Q: What does DFT-PBE give for In₃GaAlN₅ (indium gallium aluminum nitride) [R3m]?
A: The length of lattice vector a is 3.405 Å, the unit-cell parameter c is 42.13 Å, the calculated density is 6.021 g/cc and the avg. NN distance r_NN is 2.044 Å.

Task: estimate the DFT-r2SCAN result for MgGe₃O₇ [C2].
Answer: length of lattice vector a 6.550 Å, b-axis lattice constant 8.088 Å, unit-cell parameter c 4.738 Å, calculated density 4.817 g/cc, avg. NN distance r_NN 1.778 Å and lattice angle β of the conventional cell 103.4 degrees

Task: estimate the PBE+D3(BJ) result for ZnHgI₄ (zinc mercury iodide) [P4̄m2] (+2.4% isotropic strain within the (001) plane).
Answer: length of lattice vector a 4.360 Å, unit-cell parameter c 12.12 Å, calculated density 5.576 g/cc, avg. NN distance r_NN 2.748 Å, shortest bond length from Zn to its first coordination sphere 2.664 Å and maximum first-shell Zn–neighbour separation r_max 2.664 Å

Q: What does PBE+U give for MnNiVO₄ (manganese nickel vanadium oxide) [Cmcm]?
A: The length of lattice vector a is 5.949 Å, the b-axis lattice constant is 8.637 Å and the unit-cell parameter c is 6.572 Å.

Task: estimate the DFT (LDA) result for BaEuTi₂O₆ (barium europium titanium oxide) [I4̄2m].
Answer: length of lattice vector a 5.479 Å, unit-cell parameter c 7.815 Å, calculated density 6.809 g/cc and avg. NN distance r_NN 2.083 Å

Q: What does rVV10 give for GeSb₂Se₂Te₂ [R3m]?
A: The length of lattice vector a is 4.221 Å, the unit-cell parameter c is 40.81 Å, the calculated density is 5.768 g/cc and the avg. NN distance r_NN is 2.934 Å.

Task: estimate the DFT-PBEsol result for SnGe₂SiO₈ [C2].
Answer: length of lattice vector a 7.049 Å, b-axis lattice constant 7.016 Å, unit-cell parameter c 7.419 Å, calculated density 3.802 g/cc, avg. NN distance r_NN 1.719 Å and lattice angle β of the conventional cell 90.04 degrees

Task: estimate the DFT-PBEsol result for intermetallic TiCu [R3̄m].
Answer: length of lattice vector a 2.654 Å, unit-cell parameter c 13.55 Å, calculated density 6.718 g/cc and avg. NN distance r_NN 2.654 Å
Measurements on TiCu (amorphous) find a density of 6.25 g/cm³.

Q: What does DFT-PBE give for intermetallic NaBa₆Sc [P6̄m2]?
A: The length of lattice vector a is 8.443 Å, the unit-cell parameter c is 6.875 Å, the calculated density is 3.490 g/cc and the avg. NN distance r_NN is 4.138 Å.

Q: What does DFT-PBE give for CuPt-ordered InGaSb₂ (-0.75% isotropic strain within the (0001) plane)?
A: The length of lattice vector a is 4.512 Å, the unit-cell parameter c is 22.39 Å, the calculated density is 5.402 g/cc, the avg. NN distance r_NN is 2.733 Å, the shortest bond length from Sb to its first coordination sphere is 2.690 Å and the maximum first-shell Sb–neighbour separation r_max is 2.865 Å.

Q: What does DFT-PBEsol give for TiNbSi₄ (titanium niobium silicide) [F222] (+1.5% isotropic strain within the (100) plane)?
A: The length of lattice vector a is 4.753 Å, the b-axis lattice constant is 8.368 Å, the unit-cell parameter c is 8.713 Å, the calculated density is 4.851 g/cc, the avg. NN distance r_NN is 2.561 Å and the shortest bond length from Nb to its first coordination sphere is 2.606 Å.

Q: What does rev-vdW-DF2 give for hexagonal GST-225?
A: The length of lattice vector a is 4.276 Å, the unit-cell parameter c is 17.13 Å, the calculated density is 6.285 g/cc, the avg. NN distance r_NN is 3.002 Å, the shortest bond length from Te to its first coordination sphere is 2.987 Å and the maximum first-shell Te–neighbour separation r_max is 3.193 Å.
As measured, Ge2Sb2Te5 (P-3m1) has a = 4.2, c = 17.2 Å (stable trigonal, electron diffraction) and a density of 6.441 g/cm³ (trigonal, X-ray density).

Q: What does PBE+D3(BJ) give for Mo₂S₃Se [Imm2]?
A: The length of lattice vector a is 3.180 Å, the b-axis lattice constant is 24.54 Å, the unit-cell parameter c is 5.503 Å, the calculated density is 5.678 g/cc, the avg. NN distance r_NN is 2.419 Å and the shortest bond length from S to its first coordination sphere is 2.390 Å.

Task: estimate the DFT-r2SCAN result for rocksalt lithium chloride (under 6 GPa).
Answer: length of lattice vector a 4.883 Å, calculated density 2.418 g/cc, avg. NN distance r_NN 2.442 Å, shortest bond length from Li to its first coordination sphere 2.442 Å, maximum first-shell Li–neighbour separation r_max 2.442 Å and volumetric change -11.77 %
Experiment gives LiCl (Fm-3m) at ambient pressure a density of 2.1 g/cm³ (298 K). Experiment gives LiCl (cF8, Fm-3m) at ambient pressure a = 5.13 Å.

Task: estimate the DFT-PBE result for PtNi₃Si₄ (platinum nickel silicide) [Pmc2₁] (-3% isotropic strain within the (001) plane).
Answer: length of lattice vector a 3.307 Å, b-axis lattice constant 11.19 Å, unit-cell parameter c 5.457 Å, calculated density 7.955 g/cc, avg. NN distance r_NN 2.299 Å and shortest bond length from Pt to its first coordination sphere 2.380 Å

Task: estimate the rev-vdW-DF2 result for Si₅C₄Ge [R3m].
Answer: length of lattice vector a 3.059 Å, unit-cell parameter c 46.70 Å, calculated density 3.437 g/cc and avg. NN distance r_NN 1.945 Å

Task: estimate the DFT-PBE result for Ag₂Co₂AlGaO₆ [Pmm2] (-1.2% isotropic strain within the (001) plane) (remark: not the ground state).
Answer: length of lattice vector a 3.313 Å, b-axis lattice constant 3.799 Å, unit-cell parameter c 10.98 Å, calculated density 6.324 g/cc, avg. NN distance r_NN 1.997 Å and shortest bond length from Ga to its first coordination sphere 1.903 Å

Task: estimate the DFT-PBE result for AgInMo₂O₈ (silver indium molybdate) [I4̄] (under 5 GPa).
Answer: length of lattice vector a 5.107 Å, unit-cell parameter c 11.15 Å, calculated density 6.198 g/cc, avg. NN distance r_NN 1.888 Å, shortest bond length from O to its first coordination sphere 1.795 Å and maximum first-shell O–neighbour separation r_max 1.795 Å

Q: What does DFT-PBE give for Cr₃Ru₃B (chromium ruthenium boride) [Fd3̄m]?
A: The length of lattice vector a is 11.16 Å.

Q: What does DFT-PBE give for Fe₃TlTe₃ (iron thallium telluride) [P6₃/m] (+2.4% [0001] uniaxial strain)?
A: The length of lattice vector a is 9.406 Å, the unit-cell parameter c is 4.351 Å, the calculated density is 7.519 g/cc, the avg. NN distance r_NN is 2.701 Å, the shortest bond length from Fe to its first coordination sphere is 2.482 Å and the maximum first-shell Fe–neighbour separation r_max is 2.716 Å.
Experiment gives unstrained Fe3TlTe3 (P63/m) a = 9.35, c = 4.223 Å (diffraction).

Q: What does DFT-PBE give for intermetallic Ta₂Co [I4/mcm]?
A: The length of lattice vector a is 6.126 Å, the unit-cell parameter c is 4.976 Å, the calculated density is 14.97 g/cc and the avg. NN distance r_NN is 2.572 Å.
In the lab, Ta2Co (I4/mcm) shows a = 6.116, c = 4.969 Å (diffraction).

Q: What does DFT-PBEsol give for HfVSe₄ (hafnium vanadium selenide) [Pc] (+1.5% isotropic strain within the (001) plane)?
A: The length of lattice vector a is 6.357 Å, the b-axis lattice constant is 6.346 Å, the unit-cell parameter c is 6.512 Å, the calculated density is 6.921 g/cc, the avg. NN distance r_NN is 2.459 Å and the shortest bond length from Se to its first coordination sphere is 2.373 Å.

Task: estimate the DFT-PBE result for GeSi₂O₆ [C2] (-2% [100] uniaxial strain).
Answer: length of lattice vector a 8.626 Å, b-axis lattice constant 5.016 Å, unit-cell parameter c 5.611 Å, calculated density 3.076 g/cc, avg. NN distance r_NN 1.656 Å and shortest bond length from O to its first coordination sphere 1.638 Å

Task: estimate the DFT-PBEsol result for InGa₂N₃ (indium gallium nitride) [P3m1] (-2% isotropic strain within the (0001) plane).
Answer: length of lattice vector a 3.226 Å, unit-cell parameter c 16.39 Å, calculated density 6.661 g/cc, avg. NN distance r_NN 1.959 Å, shortest bond length from Ga to its first coordination sphere 1.916 Å and maximum first-shell Ga–neighbour separation r_max 1.970 Å